Benchmark for YV6Sn6 (P6/mmm)

### Lattice constant c
| source | value | notes |
|---|---|---|
| lab | 9.191 Å | single crystal, single-crystal X-ray diffraction |
| r2SCAN | 9.218 Å | calculated |
| PBE | 9.259 Å | calculated |

### Lattice constant a
| source | value | notes |
|---|---|---|
| lab | 5.527 Å | single crystal, single-crystal X-ray diffraction |
| lab | 5.52 Å | MgFe6Ge6-type hexagonal, single crystal, 300 K, single-crystal X-ray diffraction |
| r2SCAN | 5.477 Å | calculated |
| PBE | 5.508 Å | calculated |

### Debye temperature
| source | value | notes |
|---|---|---|
| lab | 400 K | single crystal, calorimetric, T^3 term of low-temperature heat capacity in 30 kOe |
| r2SCAN | 423 K | calculated |